Simulation summary

Crystal; Space group; Functional; Result; experimental value
NbCo3; P6_3mc; AM05; "cell parameter a 4.642 Å; unit-cell edge length c 15.186 Å"; -
BaZnOS; Cmcm; PBEsol; "cell parameter a 3.908 Å; b 12.770 Å; unit-cell edge length c 6.049 Å"; a = 3.962, b = 12.854, c = 6.117 Å (240 K, diffraction, on the paper's own axes)
CsGeB3O7; Pna2_1; revPBE+D3; "cell parameter a 9.688 Å; b 9.914 Å; unit-cell edge length c 7.067 Å"; a = 9.542, b = 9.823, c = 7.009 Å (293 K, diffraction, on the paper's own axes)
zinc-blende gallium monoarsenide; F-43m; SCAN; cell parameter a 5.661 Å; a = 5.65 Å (zincblende, 298 K)